DFT results

Calculations on the (100) facet of Co2CaSi2N [I4/mmm] (7.4 Å thick film) with DFT-HSE06 yield a calculated band gap of 0.00 eV.

Calculations on the (11-20) facet of NiCo2Rh [P3m1] (6.4 Å thick film) with DFT-HSE06 yield a calculated band gap of 0.00 eV.

With DFT-r2SCAN, we obtain for the (001) facet of ZnBaCl4 [Pbcn] (6.8 Å thick film) a calculated band gap of 5.50 eV.

With r²SCAN+D3(BJ), we obtain for the (100) facet of GaRh2CaSi [I4mm] (4.1 Å thick film) a calculated band gap of 0.00 eV.

Calculations on a sheet of SnGeSSe3 [Cm] (1 layer) with HSE06+D3(BJ) yield a calculated band gap of 0.95 eV.

With HISS, we obtain for the (100) facet of In3Ru [Pnma] (7.3 Å thick film) a calculated band gap of 0.00 eV.

With DFT-HSE06, we obtain for the (10-10) surface of CoAl5 [P-3m1] (12.1 Å film) a calculated band gap of 0.00 eV.

With DFT-HSE06, we obtain for the (110) surface of RhCu5 [P4/mmm] (11.0 Å film) a calculated band gap of 0.00 eV.

Calculations on a sheet of TeSe2 [C2] (3-layer stack) with evGW0@r²SCAN yield a calculated band gap of 2.29 eV.

Calculations on HgCd4SeTe4 [Cm] with DFT-PBEsol (remark: doubtful: it relaxed to a cell whose proportions differ from the given one's by over 8%) yield a calculated band gap of 0.00 eV.

Calculations on Ti3MoRh2 [P-3m1] with DFT-HSE06 yield a calculated band gap of 0.00 eV.

Calculations on the (10-10) facet of CrAg2O2 [P-3m1] (10.1 Å thick film) with PBEsol+DMFT yield a calculated band gap of 0.00 eV.

With DFT-HSE06, we obtain for Pt2TaSi3 [Pmc21] a calculated band gap of 0.00 eV.

Calculations on Au3AgPt4W4 [I4mm] with DFT-PBEsol yield a calculated band gap of 0.00 eV.

With DFT-HSE06, we obtain for the (001) facet of CoTeO3 [Pnma] (10.5 Å thick film) (remark: not the ground state) a calculated band gap of 3.97 eV.

With HISS, we obtain for the (110) facet of ZnCr4V5 [P4/mmm] (6.2 Å thick film) a calculated band gap of 0.00 eV.

Calculations on YScO3 [Pnma] with DFT-HSE06 yield a calculated band gap of 6.37 eV. Measurements on YScO3 (phase not stated) find a band gap of 5.8 eV (film, co-sputtered on Ge).

Calculations on the (010) facet of orthorhombic WP (9.7 Å thick film) with DFT-r2SCAN yield a calculated band gap of 0.00 eV. In the lab, bulk WP (Pnma) shows a band gap of 0 eV (a metal, no gap).

Calculations on the (100) facet of MgLiBN2 [I-4m2] (7.6 Å thick film) with DFT (LDA) yield a calculated band gap of 2.45 eV.

With r²SCAN+D3(BJ)-ATM+SOC, we obtain for Ir2BaAs2 [I4/mmm] a calculated band gap of 0.00 eV.

With DFT-PBEsol, we obtain for the (100) surface of Ir3Co [Imm2] (5.4 Å film) a calculated band gap of 0.00 eV.

Calculations on BaSiTe3 [P-1] with DFT-HSE06 yield a calculated band gap of 1.44 eV.

Calculations on NaLi2TeF [P4/mmm] with DFT-HSE06 yield a calculated band gap of 3.71 eV.

With HISS+SOC, we obtain for the (11-20) facet of AlInAsSb [P3m1] (8.6 Å thick film) a calculated band gap of 1.77 eV.